Calculated properties

Compound & Symmetry & System & Theory & Cell volume per atom [Å³ per atom] & lab value \\
\hline
MnAgGa$_2$ & No. 123 & - & DFT-PBEsol & 14.5 & - \\
WGaBr$_6$ & No. 216 & - & PET-MAD-S 1.6 (machine-learned potential) & 32.7 & - \\
MnFe$_5$Pd$_2$ & No. 47 & +2% biaxial strain in the (001) plane & DFT-PBEsol & 12.7 & - \\
CsCl-type indium(II) telluride & - & at 6 GPa & DFT-PBEsol & 24.6 & InTe (Fm-3m) at ambient pressure: volume = 29.22 Å³/atom (diffraction) \\